DFT results

crystal, space group, measured, functional, theoretical Eg [eV]
AlOBr, Pmmn, -, HSE06, 5.51
orthorhombic beryllium pyrophosphate, Pmn2_1, -, r²SCAN, 7.14
tetragonal YOCl, P4/nmm, -, r²SCAN, 5.61
tetragonal MgKSb, P4/nmm, -, HSE06, 1.89
delafossite copper gallium oxide, R-3m, "band gap = 2.55 eV (powder, optical absorption)", DD-r2SCANH with spin-orbit coupling, 2.90
monoclinic WKRbO4, C2/m, -, HSE06, 6.19
CaAlGeH, R-3m, -, HSE06, 0.58
α-As2Te3, C2/m, "band gap = 1.0 eV (monoclinic, 0 K)", r2SCAN+rVV10, 0.53